{"compound": "Sn2CdCl6", "space_group": "P-31m, no. 162", "method": "LDA (VWN)", "electron effective mass [m_e]": 0.37}
{"compound": "IrTiO4", "space_group": "Cmmm, no. 65", "method": "DFT-LDA", "lowest optical phonon at the zone centre (negative if imaginary) [cm⁻¹]": -79.03}
{"compound": "Co", "space_group": "Fd-3m", "system": "Ni substituting for Co (16-fold site), 1 in 24", "method": "GGA-PBEsol", "lattice constant a [Å]": 6.406, "mean distance from the doped site to its 16 nearest neighbours [Å]": 2.691, "change in volume per atom [%]": 0.097}
{"compound": "PbAl", "space_group": "C2/m, no. 12", "method": "GGA-PBEsol", "lattice constant a [Å]": 11.20, "lattice constant b [Å]": 3.333, "lattice constant c [Å]": 5.437, "density [g/cm³]": 8.154, "mean distance to the nearest neighbour [Å]": 2.978, "β of the conventional cell [°]": 110.0}
{"compound": "Mo2WTaS8", "space_group": "Pmm2, no. 25", "system": "substitutional Cl impurity at the S site (next to 1 Mo and 2 W), 1 in 16", "method": "DFT-LDA", "density of states within about 0.4 eV of the Fermi level [states/eV per atom]": 0.302}
{"compound": "stannite GaZn2CuS4", "system": "neutral S vacancy, 32-atom cell, from the pure elements", "method": "DFT-LDA", "remark": "doubtful: it includes the strain energy of another functional's geometry", "formation energy [eV]": 3.78}
{"compound": "MoWN2", "space_group": "P6_3/mmc, no. 194", "system": "substitutional P impurity at the N site, 1 in 16", "method": "GGA-PBEsol", "lattice constant a [Å]": 2.868, "lattice constant c [Å]": 11.46, "mean distance from the doped site to its 6 nearest neighbours [Å]": 2.299, "change in volume per atom [%]": 2.940}
{"compound": "GaAl2InO6", "space_group": "R3, no. 146", "system": "substitutional Ge impurity at the In site, 1 in 4", "method": "GGA-PBE", "lattice constant a [Å]": 5.057, "lattice constant c [Å]": 13.48, "mean distance from the doped site to its 6 nearest neighbours [Å]": 2.134, "change in volume per atom [%]": -0.563}
{"compound": "Al2In3P5", "space_group": "R3m, no. 160", "system": "(11-20) surface plane, 8.1 Å film", "method": "GGA-PBEsol", "ionization potential [eV]": 5.45}
{"compound": "rock-salt vanadium(IV) carbide", "system": "(001) surface plane, 12.5 Å film", "method": "GGA-PBE", "mean distance to the nearest neighbour [Å]": 2.020, "distance between the film's outermost nuclei [Å]": 10.49, "shortest distance between two atoms [Å]": 1.929}
{"compound": "AlGaInN3", "space_group": "Cm, no. 8", "method": "GGA-PBEsol", "remark": "doubtful", "hole mass (harmonic mean over directions) [m_e]": 0.385}
{"compound": "orthorhombic SiP2", "space_group": "Pbam", "method": "r²SCAN+D3(BJ)", "hole mass (harmonic mean over directions) [m_e]": 0.695}
{"compound": "AuRbSe", "space_group": "Cmcm, no. 63", "system": "neutral Rb vacancy, under +1.5% of biaxial strain in the (001) plane, 24-atom cell, from the pure elements", "method": "SevenNet-0 (machine-learned potential)", "remark": "doubtful: it relaxed to a cell whose proportions differ from the given one's by over 8%", "formation energy [eV]": 1.83}
{"compound": "GaIn2P3", "space_group": "Cm, no. 8", "method": "r²SCAN", "lattice constant a [Å]": 7.052, "lattice constant b [Å]": 12.19, "lattice constant c [Å]": 4.056, "density [g/cm³]": 4.566, "mean distance to the nearest neighbour [Å]": 2.428, "mean distance from P to its 4 nearest neighbours [Å]": 2.493}
{"compound": "C40 NbSi2", "space_group": "P6422", "method": "GGA-PBE", "density of states within about 0.2 eV of the Fermi level [states/eV per atom]": 0.368}
{"compound": "Al3InAs4", "space_group": "Cm, no. 8", "system": "(010) surface plane, 4.1 Å film", "method": "r²SCAN", "ionization potential [eV]": 5.87}
{"compound": "GeSnSi4N8", "space_group": "Pm, no. 6", "method": "GGA-PBE", "volume [Å³/atom]": 11.9}
{"compound": "GaTa2C MAX phase", "space_group": "P6_3/mmc, no. 194", "system": "(10-10) surface plane, 13.4 Å film", "method": "GGA-PBEsol", "surface energy [J/m2]": 3.11}
{"compound": "GaInNAs", "system": "(11-20) surface slab, about 7 Å thick (on the ordered crystal's own axes)", "method": "HSEsol", "computed smallest direct gap [eV]": 0.589}
{"compound": "Zr2Ti2NbN5", "space_group": "C2/m", "system": "(100) surface, 4.5 Å film", "method": "GGA-PBE", "work function [eV]": 4.03}
{"compound": "Sn2SiGe3", "space_group": "P3m1, no. 156", "system": "neutral Ge interstitial, 24-atom cell, from the pure elements", "method": "r²SCAN", "formation energy [eV]": 3.04}
{"compound": "NiPtZr2", "space_group": "Amm2, no. 38", "method": "GGA-PBEsol", "density of states within about 0.2 eV of the Fermi level [states/eV per atom]": 0.614, "mean Fermi velocity [10⁵ m/s]": 3.452, "shear modulus (Hill average) [GPa]": 47.74, "Young's modulus (Hill average) [GPa]": 130.8, "Poisson's ratio (Hill average)": 0.369, "longitudinal speed of sound in a polycrystal [km/s]": 4.728}
{"compound": "HfSSe", "space_group": "P2/m, no. 10", "system": "atomically thin sheet, 2 layers", "method": "optB88-vdW", "ionization potential [eV]": 6.10}
{"compound": "SnS2 (stannic sulfide)", "space_group": "Fd-3m, no. 227", "system": "(001) surface plane, 10.3 Å film", "method": "GGA-PBE", "electron affinity [eV]": 5.02, "measured": "SnS2 (2H polytype, hexagonal layered, P-3m1): electron affinity = 4.16 eV (single crystal, (001) face, 300 K, IPES and XPS secondary electron cut-off)"}
{"compound": "AlGaLi2O4", "space_group": "C222_1, no. 20", "system": "substitutional Zn impurity at the Li site (site 1 of 2), 1 in 8", "method": "GGA-PBEsol", "lattice constant a [Å]": 7.470, "lattice constant b [Å]": 7.505, "lattice constant c [Å]": 6.335, "mean distance from the doped site to its 4 nearest neighbours [Å]": 2.025, "change in volume per atom [%]": 2.533}
{"compound": "GaInSSe", "space_group": "R3m, no. 160", "method": "PBE+D3(BJ)", "electron effective mass [m_e]": 0.13}
{"compound": "chalcopyrite silver aluminum ditelluride", "method": "PW91", "formation energy [eV/atom]": -0.35}
{"compound": "InHg2AgY4", "space_group": "R-3m, no. 166", "system": "(11-20) surface plane, 5.2 Å film", "method": "DFT-LDA", "remark": "doubtful", "density of states within about 0.2 eV of the Fermi level [states/eV per atom]": 1.327}
{"compound": "rhombohedral molybdenum(IV) sulfide", "system": "atomically thin sheet, 1 layer", "method": "rSCAN", "ionization potential [eV]": 6.17, "measured": "MoS2 (2H monolayer, P63/mmc): ionisation energy = 6.02 eV (monolayer, UPS)"}
{"compound": "MoTaGe2Si2", "space_group": "C2/m, no. 12", "system": "(100) surface plane, 12.2 Å film", "method": "GGA-PBE", "density of states within about 0.2 eV of the Fermi level [states/eV per atom]": 0.572}
{"compound": "fcc nickel", "system": "(001) surface plane, 5.3 Å film", "method": "vdW-DF-cx", "work function [eV]": 5.05, "measured": "work function = 5.22 eV ((001) face)"}
{"compound": "Ti2N2O", "space_group": "Cmc21", "system": "(010) surface, 12.0 Å film", "method": "DFT-LDA", "ionization potential [eV]": 4.93}